Compound	Symmetry	System	Theory	Remark	Result	experiment
LiIn	Fd-3m	-	PBEsol	-	longitudinal wave velocity v_l 3.32 km s⁻¹; transverse sound velocity v_t 1.65 km s⁻¹; Debye temp. 187 K	-
InPS4	I-4	-	PBEsol	-	calculated E_gap 2.28 eV	band gap = 3.44 eV
marshite (CuI)	-	-	PBE	-	formation enthalpy -0.14 eV atom⁻¹	formation enthalpy = -67.8 kJ/mol (298.15 K)
fluorite CdF2	Fm-3m	-	HSEsol	-	calculated E_gap 5.14 eV	band gap = 8.0 eV (approximate value)
LaNi12B6	Cmc21	-	PBE+D3	-	formation enthalpy -0.41 eV atom⁻¹	-
Zn3As2	P42/nmc	-	r2SCAN+rVV10	-	cell volume per atom 20.0 Å³/atom	volume = 20.33 Å³/atom (diffraction)
diamond (C)	-	-	vdW-DF2	-	rigidity modulus μ of the isotropic aggregate 498 GPa; polycrystalline Young's modulus E 1056 GPa; isotropic Poisson ratio ν 0.0606; second-order elastic constant C11 1018 GPa; second-order elastic constant C12 91.8 GPa; second-order elastic constant C13 91.8 GPa	shear modulus = 530 GPa (diamond), Young's modulus = 1000 GPa (diamond, 298 K), Poisson's ratio = 0.07 (diamond, CVD), C11 = 1076 GPa (diamond, single crystal, 293 K, ultrasonic), C12 = 125 GPa (diamond, single crystal, 298 K, adiabatic)
Cs2Hg3S4	Ibam	-	HSEsol	-	formation enthalpy -0.71 eV atom⁻¹	-
Ta2Tl4S11	P-1	-	vdW-DF3-opt2	-	cell volume per atom 25.4 Å³/atom	volume = 25.74 Å³/atom (diffraction)
scheelite-type MoSrO4	-	-	BLYP	-	formation enthalpy -2.75 eV atom⁻¹	formation enthalpy = -1549 kJ/mol (298 K, Kubaschewski's thermochemical tables)
NaAsS2	P21/c	-	HSE06	-	cell volume per atom 24.3 Å³/atom	volume = 23.13 Å³/atom (diffraction)
wurtzite ZnO	P63mc	-	r2SCAN+D3	-	rigidity modulus μ of the isotropic aggregate 40.8 GPa; polycrystalline Young's modulus E 113 GPa; isotropic Poisson ratio ν 0.378; second-order elastic constant C11 212 GPa; second-order elastic constant C12 133 GPa; second-order elastic constant C13 118 GPa	shear modulus = 46 GPa (wurtzite, single crystal, average computed from measured stiffnesses), Young's modulus = 125 GPa (polycrystal, 298 K), Poisson's ratio = 0.353 (wurtzite, Voigt average from measured single-crystal stiffnesses), C11 = 209.7 GPa (single crystal, 300 K), C12 = 121.1 GPa (single crystal), C13 = 105 GPa (wurtzite)
Lu5Si3	P63/mcm	-	AM05	-	lattice constant a 8.139 angstrom; cell length c 6.053 angstrom	a = 8.241 Å (Mn5Si3 type)
C15 Cr2Nb	-	at the r²SCAN equilibrium geometry	RPA	-	atomization energy per atom 4.80 eV atom⁻¹	-
C15 Fe2Y	-	-	vdW-DF2	-	formation enthalpy -0.13 eV atom⁻¹	-
jeppeite (Ti6K2O13)	C2/m	at the r²SCAN equilibrium geometry	PBEsol-1/2	-	calculated E_gap 4.27 eV	band gap = 3.5 eV (powder)
Ru3Sn7	Im-3m	-	PBEsol	-	cell volume per atom 20.4 Å³/atom	volume = 20.46 Å³/atom (293 K, diffraction)
VCuLiO4	Imma	-	HSE06+D3	-	lattice constant a 5.594 angstrom; b-axis lattice constant 5.717 angstrom; cell length c 8.605 angstrom	a = 5.652, b = 5.81, c = 8.75 Å (diffraction, on the paper's own axes)
calcite CaCO3	-	-	r2SCAN	-	compression modulus 83 GPa	bulk modulus = 70 GPa (calcite)
Zr2Co	I4/mcm	-	revPBE+D3	-	lattice constant a 6.249 angstrom; cell length c 5.342 angstrom	a = 6.366, c = 5.477 Å (tetragonal, X-ray diffraction)
VLaI5O16	P21/c	-	r2SCAN+rVV10	-	lattice constant a 7.422 angstrom; b-axis lattice constant 17.956 angstrom; cell length c 12.550 angstrom; angle between the a and c axes 124.21 deg	-
Heusler-type Mn3Si	-	-	r2SCAN	-	spin magnetic moment of Mn 3.08 μ_B	ordered moment = 2 μB (Heusler type, for Mn, Mn I site, approximate)
wurtzite GaN	P63mc	-	r2SCAN	-	compression modulus 197 GPa	bulk modulus = 188 GPa (hexagonal)
B2 RuSc	-	-	PBE0	-	formation enthalpy -0.69 eV atom⁻¹	formation enthalpy = -89 kJ/mol (powder, direct synthesis calorimetry)
CdCu2SiS4	Pmn21	at the r²SCAN equilibrium geometry	DD-r2SCANH with spin-orbit coupling	-	calculated E_gap 2.51 eV	band gap = 2.45 eV (orthorhombic)
Pd2HfIn	Fm-3m	-	AM05	-	magnetization M 0.00 μ_B/atom	-
L12 Cu3Pd	Pm-3m	-	MACE-MPA-0 (a learned potential that was trained on PBE), at its own relaxed structure and not DFT's	-	formation enthalpy -0.11 eV atom⁻¹	-
chalcopyrite CuGaS2	I-42d	-	PET-MAD, harmonic, on a structure that the potential relaxed and DFT didn't	without LO-TO splitting	maximum zone-center phonon frequency (no LO-TO splitting) 347 1/cm	highest zone-centre phonon = 372 cm⁻¹ (chalcopyrite, Raman spectroscopy)
EuWO4	I41/a	-	HSEsol	-	static dielectric constant 9.5	static permittivity = 7.3 (scheelite type, at 450 kHz)
cubic BAs	F-43m	-	PBE0	without LO-TO splitting	maximum zone-center phonon frequency (no LO-TO splitting) 721 1/cm	highest zone-centre phonon = 698 cm⁻¹ (zinc blende, single crystal, 294 K, Raman spectroscopy)
SnTl2S3	C2/m	-	SCAN	-	formation enthalpy -0.46 eV atom⁻¹	-
TaCl5	C2/m	-	PBE	it relaxed far from the starting structure	lattice constant a 20.495 angstrom; b-axis lattice constant 19.064 angstrom; cell length c 6.644 angstrom; angle between the a and c axes 91.19 deg	-